* CSe$_{2}$ (R$\bar{3}$m, No. 166): DFT (LDA) calculated smallest direct gap 1.910 eV
* PbCs$_{2}$Te$_{2}$ (Ibam, No. 72): evGW@r²SCAN calculated smallest direct gap 2.816 eV
* HgSb$_{2}$SeSCl$_{2}$ (Cm, No. 8), (100) in-plane biaxial strain of +2%, no out-of-plane cell relaxation: evGW0@r²SCAN calculated smallest direct gap 2.542 eV
* PbH$_{4}$O$_{2}$Br$_{2}$ (C2/m, No. 12): DD-RSH-CAM calculated smallest direct gap 6.111 eV
* Cd$_{3}$S$_{2}$Te (Cm, No. 8): DFT-PBEsol calculated smallest direct gap 0.408 eV
* ZnPbMgSe$_{3}$ (P6$_{3}$mc, No. 186), at 6 GPa: DSH calculated smallest direct gap 2.201 eV
* C$_{5}$OsSe$_{5}$ (C2/c, No. 15), using the C$_{5}$FeSe$_{5}$ cell parameters: GW (G0W0 from r²SCAN) calculated smallest direct gap 2.202 eV
* Ga$_{2}$CuPSe$_{2}$ (I$\bar{4}$m2, No. 119): HISS calculated smallest direct gap 1.746 eV
* Hg$_{2}$PdK$_{2}$Cl$_{8}$ (C2/m, No. 12): DFT-HSE06 calculated smallest direct gap 3.232 eV, hole mass (harmonic mean over directions) 2.158 m_e
* Ge2SiN4 (Fd-3m), -0.75% biaxial strain in the (001) plane: DFT (LDA) calculated smallest direct gap 1.718 eV
* SrLi$_{2}$GeSe$_{4}$ (I$\bar{4}$2m, No. 121), at 0.5 GPa: GAM calculated smallest direct gap 1.496 eV
* TiSrO$_{3}$ (P4mm, No. 99): GW (G0W0 from PBE) calculated smallest direct gap 3.777 eV; vs expt.: TiSrO3 (Pm-3m): smallest direct gap = 3.74 eV (photoelectrolysis quantum efficiency)
* ZnS (P3m1, No. 156), under biaxial strain of -0.8% in the (11$\bar{2}$0) plane: MVS calculated smallest direct gap 3.399 eV; vs expt.: ZnS (sphalerite, F-43m): band gap = 3.8 eV (p-type)
* C2H6Hg2O6S2 (C2/c), at 6 GPa: HSEsol+SOC calculated smallest direct gap 4.081 eV, hole mass (harmonic mean over directions) 1.602 m_e
* TiCaN$_{2}$O$_{8}$ (P$\bar{3}$, No. 147): DFT-HSE06 calculated smallest direct gap 3.787 eV, hole mass (harmonic mean over directions) 1.505 m_e
* C$_{2}$H$_{6}$Mg (P2$_{1}$/c, No. 14): DD-RSH-CAM calculated smallest direct gap 6.526 eV
* SnTi$_{2}$Ca$_{2}$O$_{8}$ (C2/m, No. 12): DFT-HSE06 calculated smallest direct gap 4.891 eV, hole mass (harmonic mean over directions) 2.394 m_e
* MoS$_{3}$ (Pnma, No. 62): B3LYP calculated smallest direct gap 2.314 eV
* chlorothiazide form I (C$_{7}$H$_{6}$ClN$_{3}$O$_{4}$S$_{2}$): HSE06+D3 calculated smallest direct gap 4.626 eV
* AlInB$_{2}$As$_{4}$ (I$\bar{4}$2m, No. 121): DFT (LDA) calculated smallest direct gap 0.437 eV
* AuCdF$_{5}$ (P$\bar{1}$, No. 2), (001) in-plane biaxial strain of -2.25%, no out-of-plane cell relaxation: CAM-B3LYP calculated smallest direct gap 7.839 eV
* C$_{5}$H$_{13}$N$_{3}$O$_{3}$ (P$\bar{1}$, No. 2), under biaxial strain of +1% in the (001) plane: r²SCAN+D3(BJ) calculated smallest direct gap 4.204 eV
* Mg4S2SeTe (P4/mmm): DFT-r2SCAN calculated smallest direct gap 2.295 eV
* Cd4ZnS5 (R3m), +2.4% biaxial strain in the (0001) plane, other dimensions held: DFT-HSE06 calculated smallest direct gap 2.124 eV
* Na$_{2}$Se (P6$_{3}$/mmc, No. 194): DFT-HSE06 calculated smallest direct gap 2.047 eV
* ZnBa$_{2}$S$_{3}$ (Pnma, No. 62): evGW0@r²SCAN calculated smallest direct gap 3.358 eV; vs expt.: band gap = 3.18 eV (powder, optical absorption spectrum)
* InSbSe$_{2}$Te (P3m1, No. 156): vdW-DF3-opt2 (remark: doubtful: the gap is so narrow that the bands may be crossed or inverted) calculated smallest direct gap 0.346 eV
* paraelectric Al$_{2}$BaO$_{4}$, +2.4% strain applied along the [0001] axis: B3PW91 calculated smallest direct gap 6.119 eV; vs expt.: Al2BaO4 (P63): optical gap = 6.5 eV (roughly, at 10 K, by ultraviolet excitation spectroscopy, on a powder)
* SeO$_{2}$ (Pmc2$_{1}$, No. 26), at 4 GPa: DFT-PBEsol calculated smallest direct gap 4.025 eV
* GeCl$_{2}$F (I4/mmm, No. 139): evGW@r²SCAN calculated smallest direct gap 4.572 eV
* SeOH$_{2}$ (Pca2$_{1}$, No. 29): RS-DDH calculated smallest direct gap 4.241 eV
* cotunnite HfO2 (Pnma): GLLB-SC calculated smallest direct gap 6.061 eV; vs expt.: HfO2 (monoclinic, P21/c): smallest direct gap = 5.61 eV (powder, 300 K, diffuse reflectance)